Computed values

We ran DFT-PBE on NiRh2S4 (Fd-3m) and found that its formation energy is -0.5 eV per atom.

We ran PBE+D3 on Cd$_2$Bi$_2$O$_4$BrCl (Pm) and found that its formation energy is -1.2 eV per atom.

When InI (Cmcm) is calculated with DFT-PBE, the formation energy is -0.7 eV per atom. In the lab, it shows a formation enthalpy of -27.8 kcal/mol (298 K).

When wolframite InTaO4 (P2/c) is calculated with r²SCAN+rVV10, the formation energy is -2.7 eV per atom.

When Mg$_2$ZnO$_3$ (I4/mmm) is calculated with DFT-PBE (remark: doubtful: it includes the strain energy of another functional's geometry), the formation energy is -2.2 eV per atom.

We ran DFT (r2SCAN) on SrSi$_2$ (P4$_1$32) and found that its formation energy is -0.4 eV per atom. Experimentally, SrSi2 (I41/amd) has a formation enthalpy of -120.9 kJ/mol (298 K, Knudsen effusion mass spectrometry and weight loss).

When HfGeSi$_4$N$_8$ (Pm) is calculated with TPSS (remark: doubtful: it includes the strain energy of another functional's geometry), the formation energy is -0.9 eV per atom.

When FeNi$_2$ (I4/mmm) is calculated with DFT-PBE, the formation energy is -0.1 eV per atom.

We ran PET-MAD-S 1.6 (machine-learned potential) on LiZnN (F-43m) and found that its formation energy is -0.4 eV per atom. Experimentally, it has a formation enthalpy of -0.475 eV/atom (powder, high-temperature oxide melt drop solution calorimetry).

When a freestanding sheet of Nb$_4$Te$_3$SSe$_4$ is calculated with DFT-PBE (remark: doubtful: it includes the strain energy of another functional's geometry), the formation energy is -0.7 eV per atom.

We ran PBE+D3(BJ) on ordered SnS$_{1.5}$Se$_{0.5}$ (Pmc2$_1$) and found that its formation energy is -0.5 eV per atom.

We ran MACE-MPA-0 (machine-learned potential) on Ga$_4$Al$_3$InSb$_8$ (P3m1) and found that its formation energy is -0.2 eV per atom.

When YAlO3 (Imma) is calculated with DFT-PBEsol, the formation energy is -3.6 eV per atom. Experimentally, YAlO3 (perovskite, Pnma) has a formation enthalpy of -1813.4 kJ/mol (298 K).

When Ta$_2$Mo$_2$AsP$_3$ (Cm) is calculated with PET-OMat-S (machine-learned potential), the formation energy is -0.7 eV per atom.

When In$_2$GaSe$_3$ (Cm) is calculated with PET-OMat-S+D3(BJ) (machine-learned potential), the formation energy is -0.5 eV per atom.

When CoNiB$_2$ (Pmc2$_1$) is calculated with PET-OMat-S (machine-learned potential), the formation energy is -0.3 eV per atom.